## InPSTe3 (P1)
HSE06 results
calculated bandgap energy: 1.25 eV

## K2ThSnSe3S (Pm)
HSE06 results
calculated bandgap energy: 1.87 eV

## AlInO3 (#160), -3.6% biaxial strain in the (11-20) plane, other dimensions held
HSE06 results
calculated bandgap energy: 4.42 eV

## double perovskite ScBa2SbO6
PBE0-1/3 results
calculated bandgap energy: 7.28 eV
experiment: band gap 4.2 eV (powder, diffuse reflectance)

## In5P2As2Sb (Cm), +1.6% uniaxial strain along [100]
HISS+SOC results
calculated bandgap energy: 0.70 eV

## AsAt3 (R-3), at 3 GPa
rMS-RPBEl results
calculated bandgap energy: 1.34 eV

## Tl4Hg2Cl3F (#21)
GLLB-SC results
calculated bandgap energy: 4.01 eV

## Sc2InN3 (P-3m1)
PBE0 results
calculated bandgap energy: 2.83 eV

## BiScS2 (#1)
r2SCANh results
calculated bandgap energy: 0.64 eV

## IrKS2 (#160)
SCAN results
calculated bandgap energy: 1.56 eV

## Ca2PI (#166)
PBEsol results
calculated bandgap energy: 1.48 eV

## SrMg5As4 (P-3m1), on the lattice of SrMg5P4
PBEsol results
calculated bandgap energy: 0.90 eV

## AgNaC2N2 (#166)
HSE06 results
calculated bandgap energy: 3.65 eV

## SnGe8Si3 (#156)
PBEsol results
calculated bandgap energy: 0.00 eV

## LiAuNb (#67)
HISS results
calculated bandgap energy: 0.00 eV

## CaNi3Al2 (P6/mmm), at 4 GPa
HSE06 results
calculated bandgap energy: 0.00 eV

## Al4NiAg3 (#123)
PBEsol+DMFT results
calculated bandgap energy: 0.00 eV

## hafnium germanate (HfGeO4) (#119), on the lattice of HfSnO4
LDA results
calculated bandgap energy: 2.02 eV

## SnPbIn2Rb2 (#99), +5.4% shear strain between [001] and [110]
HSE06 results
calculated bandgap energy: 0.00 eV

## ZrHgAg2S2TeSe (#1)
PBEsol results
calculated bandgap energy: 0.36 eV

## CsAcSe2 (P63/mmc), +1.6% biaxial strain in the (11-20) plane, other dimensions held
PBE0 results
calculated bandgap energy: 3.99 eV

## CuAlTe2 (Pm)
HSE06+D3 results
remark: doubtful
calculated bandgap energy: 1.46 eV
experiment: CuAlTe2 (I-42d): band gap 2.06 eV

## TaPt6Al (P4/mmm)
r²SCAN results
calculated bandgap energy: 0.00 eV

## Bi2S2Se (#166)
DSH results
calculated bandgap energy: 1.56 eV

## Zn3CdSe4 (#25)
HSE06 results
calculated bandgap energy: 2.10 eV
experiment: Zn3CdSe4 (alloy, F-43m): band gap 2.46 eV (film, 15 K, photoluminescence)

## Nb2Ta2S7Se (#156)
HSE06 results
calculated bandgap energy: 0.00 eV

## In4P3As (#38)
PBE0 results
calculated bandgap energy: 1.72 eV

## Pb2BaO3 (#74), on the lattice of BaSn2O3
DSH results
calculated bandgap energy: 2.46 eV

## Heusler AlRu2Nb, +1.5% uniaxial strain along [111]
HISS results
remark: doubtful
calculated bandgap energy: 0.52 eV

## SnSr4Te5 (#139)
evGW0@r2SCAN results
calculated bandgap energy: 1.36 eV

## ZnHg3MgTe5 (#160), at 4.5 GPa
MS0 results
remark: doubtful: the gap is so narrow that the bands may be crossed or inverted
calculated bandgap energy: 0.08 eV

## SnHfZn2O6 (#146)
GW (G0W0@PBEsol) results
calculated bandgap energy: 4.08 eV